TiTa2Nb2N5 [C2/m]
functional: DFT (PBEsol)
shortest center-to-vertex distance in the Ti coordination polyhedron: 2.101 angstrom
longest Ti–neighbour distance in the first coordination sphere: 2.222 angstrom

MgGeO2 [No. 99], on the lattice of MgSnO2
functional: GW (G0W0@PBE)
theoretical band gap: 2.72 eV

Cd2TiGeO6 [No. 146]
functional: AM05
V/N: 11.7 A^3/atom

C15 Au2Pb
functional: r2SCAN meta-GGA
a: 8.047 angstrom
density ρ: 15.32 g/cm^3
avg. NN distance rNN: 3.009 angstrom
shortest center-to-vertex distance in the Pb coordination polyhedron: 3.336 angstrom
longest Pb–neighbour distance in the first coordination sphere: 3.485 angstrom
measured: a = 7.93 Å (cF24)

GeSb2SeTe3 [No. 44]
functional: DFT (PBE)
a: 5.961 angstrom
lattice parameter b: 6.094 angstrom
unit-cell edge length c: 12.41 angstrom
density ρ: 5.731 g/cm^3
avg. NN distance rNN: 2.793 angstrom

Ta3VO10 [No. 6], at 6 GPa
functional: DFT-LDA
a: 6.373 angstrom
lattice parameter b: 3.649 angstrom
unit-cell edge length c: 7.461 angstrom
density ρ: 7.305 g/cm^3
avg. NN distance rNN: 1.853 angstrom
shortest center-to-vertex distance in the V coordination polyhedron: 1.667 angstrom

D022 tantalum trialuminide
functional: MACE-MPA-0 (machine-learned potential)
formation energy: -0.34 eV atom⁻¹
measured: formation enthalpy = -95.3 kJ/mol (298 K, Knudsen effusion mass spectrometry)

HfZrTi2O8 [No. 21]
functional: r2SCAN meta-GGA
a: 5.507 angstrom
lattice parameter b: 10.11 angstrom
unit-cell edge length c: 5.507 angstrom
density ρ: 5.344 g/cm^3
avg. NN distance rNN: 1.985 angstrom

Cs2RbBiF6 [No. 225]
functional: mBJ
theoretical band gap: 6.33 eV

Sr2CdP2 [Ibam]
functional: PET-OMat-S (machine-learned potential)
V/N: 27.7 A^3/atom

indium(III) oxide [No. 167], on the lattice of Ti2O3
functional: HSE03
theoretical band gap: 4.03 eV
measured: unstrained In2O3 (Ia-3): band gap = 2.72 eV (single crystal, indirect, optical absorption)

InGa3Te4 [No. 156]
functional: PBE+D3(BJ)
theoretical band gap: 0.22 eV

Ge3Si3N8 [No. 174], -1% biaxial strain in the (0001) plane
functional: HSE06@PBE
theoretical band gap: 4.89 eV

trichromium silicide [No. 223]
functional: MACE-MPA-0 (machine-learned potential)
V/N: 11.4 A^3/atom
measured: volume = 11.81 Å³/atom (diffraction)

KYSn2O6 [P4/mmm]
functional: DFT (PBE)
formation energy: -2.06 eV atom⁻¹

Fe3Ni3Si2 [No. 47]
functional: DFT (PBE)
magnetic moment per atom: 0.81 μB per atom

B2 RhFe
functional: DFT (PBE)
formation energy: -0.03 eV atom⁻¹

Sb2S3 [C2/m]
functional: r2SCAN meta-GGA
remark: doubtful: it includes the strain energy of another functional's geometry
formation energy: -0.25 eV atom⁻¹
measured: Sb2S3 (amorphous): formation enthalpy = -147 kJ/mol (298 K)

Au2SO4 [Fddd]
functional: r2SCAN+D4
lowest optical phonon frequency at Γ (imaginary shown as negative): 13.45 1/cm

HfZr3N4 [No. 164], at 4 GPa
functional: revPBE
density of states within about 0.4 eV of the Fermi energy: 0.256 states/eV per atom

trigonal lithium niobate, -0.5% uniaxial strain along [1-100]
functional: PET-MAD-S 1.6 (machine-learned potential)
V/N: 10.5 A^3/atom
measured: unstrained LiNbO3 (R3c): volume = 10.62 Å³/atom (300 K, diffraction)

GaBCO, atomically thin sheet
functional: DFT (PBEsol)
theoretical Eg (direct): 1.344 eV

HfZr5N6 [No. 12], +4.5% shear strain between [010] and [001]
functional: MACE-MPA-0 (machine-learned potential)
E(ε) − E(0): 9.871 meV per atom
shear stress component: 5.822 GPa

LaSnAlTiO6 [No. 216], -2.4% uniaxial strain along [001]
functional: DFT (PBE)
hole effective mass (harmonic mean over directions): 0.578 m_e